compound  space group  system  method  V/N [Å3/atom]  measured
iron(II) fluoride (FeF2)  Pbca  -  r2SCAN+U  11  FeF2 (P42/mnm): volume = 12.17 Å³/atom (diffraction)
V3Cr2OsSi2  C2  -  r²SCAN  12  -
NiTaS2  P63mc  no spin  r²SCAN  16  -
SrBiVO5  P-1  -  r²SCAN  16  -
Cr3Fe5Ge3  P3m1  -  PBE  12  -
LiFeF4  I4_1md  -  PBE0  11  -
RbAgV2Se4  R-3m  -  r²SCAN  23  -
disulfur dinitride (S2N2)  P2_1/c  -  r²SCAN  18  -
P3N5H4Br6  P1  -  r2SCAN+D4  20  -
NiVO3  Cmcm  -  r²SCAN  13  -
BiMnO3  P21/c  -  r2SCAN+U  12  -
Nb2Ir2GaAs  I-42d  -  r²SCAN  18  -
Ba7O4I6  C2/m  -  r2SCAN+rVV10  36  -
cubic perovskite AgNiF3  -  -  r2SCAN+rVV10  12  -
manganese(II) fluoride (MnF2)  Fm-3m  -  r²SCAN  11  MnF2 (P42/mnm): volume = 13.11 Å³/atom (diffraction)
KCoO2  P4/nmm  -  r2SCAN+U  14  volume = 14.36 Å³/atom (diffraction)
Ra2Fe2O5  I4/mmm  -  r²SCAN  15  -
ThFe8Ga4  I4/mmm  -  r²SCAN  14  -
BaMnO2  Cmcm  -  r2SCAN+rVV10  15  -
Mg2NiSn  P6_3/mmc  -  r²SCAN  18  -
Lu6PtI10  P-1  -  r2SCAN+rVV10  35  -
Cu2CdO3  Pmmn  -  r²SCAN  12  -
Ca2BN2(N3)  C2/m  -  r²SCAN  15  -
AlB2-type zirconium diboride  P6/mmm  -  PBE  10  volume = 10.18 Å³/atom (diffraction)